{"formula": "barium bromide (BaBr2)", "sg": "Fm-3m", "case": "at the lattice parameters of BaCl2", "xc": "PBEsol", "calculated direct gap Eg,dir [eV]": 4.601}
{"formula": "Mo4S3Se4Te", "sg": "Cm", "xc": "r²SCAN+D3(BJ)", "calculated direct gap Eg,dir [eV]": 1.138}
{"formula": "magnesium zinc oxide (MgZn4O5)", "sg": "C2/m", "xc": "r²SCAN+D4", "calculated direct gap Eg,dir [eV]": 2.412, "experiment": "Zn0.8Mg0.2O (alloy, Fm-3m): smallest direct gap 4.73 eV (film, abstract says band gap)"}
{"formula": "SnGeSi6", "sg": "Cm", "xc": "PBE", "calculated direct gap Eg,dir [eV]": 0.639}